Simulation summary

* ordered LiTa0.5Nb0.5O3 (space group #146): RPBE (remark: doubtful: it includes the strain energy of another functional's geometry) ΔE_f -2.52 eV atom⁻¹
* Mn3Al (space group #225): WC (remark: not the ground state; doubtful: the run may have ended in a false, metastable or unconverged electronic or spin state) density of states within about 0.2 eV of the Fermi energy 1.403 states/eV per atom, avg. Fermi velocity v_F 1.561 10⁵ m/s, near-E_F spin polarization 24.99 %, highest spin moment of any atom 0.879 μB
* TiCo (space group P4/mmm): PET-OMat-S (machine-learned potential) cell volume per atom 13.3 Å3/atom
* Ge2SiN4 (space group #74), point defect Ga_Si, 1/4 substitution: PBEsol+D3 (remark: doubtful: it includes the strain energy of another functional's geometry) ΔE_sub 3.61 eV
* monoclinic copper germanium sulfide(010) surface, 5.6 Å thick film: r²SCAN computed energy band gap 0.00 eV; vs lab value: bulk Cu2GeS3 (Cc): band gap 1.59 eV (exciton photoluminescence)
* ordered NiGe0.25Si0.75 (space group #6): GGA-PBE density of states within about 0.4 eV of the Fermi energy 0.305 states/eV per atom
* t-hafnia(100) surface, 5.4 Å thick film: PW91 (remark: doubtful: it includes the strain energy of another functional's geometry) γ_surf 1.86 J m⁻²
* ordered Al0.25Ga0.75As0.75Sb0.25 (space group #25): r²SCAN ΔE_f -0.42 eV atom⁻¹
* tetragonal silicon disulfide(110) surface, 7.8 Å thick film: r²SCAN E_vac − E_CBM 4.29 eV
* ordered Si0.5Ge0.25Sn0.25(11-20) surface (space group #156), 4.1-Å-thick slab passivated with hydrogen: MACE-MPA-0 (machine-learned potential) surface energy γ relative to the bulk crystal and gas-phase H2 0.117 J m⁻²
* gallium selenide, point defect Ga_Se^{0} in a sheet, 36-atom supercell: GGA-PBE (remark: doubtful) total magnetic moment per cell 1 μB
* PtCu5(010) surface (space group #12), 11.8 Å thick film: GGA-PBE DOS(E_F) 0.351 states/eV per atom
* HfZr2TiN4 (space group R3m), neutral Ti vacancy, 32-atom cell: GGA-PBEsol density of states within about 0.4 eV of the Fermi energy 0.292 states/eV per atom
* zinc-blende InP (space group F-43m), (110) surface, 16.6 Å film: GGA-PBE ionization potential (IP) 5.04 eV; vs lab value: ionisation energy 5.69 eV ((110) face, photothreshold)
* ordered PbSe0.5Te0.5(11-20) surface (space group #166), 4.4 Å thick film: LDA γ_surf 0.34 J m⁻²
* Ir3Pt (space group Pmmn), (010) surface, 7.7 Å film: GGA-PBE density of states within about 0.2 eV of the Fermi energy 1.355 states/eV per atom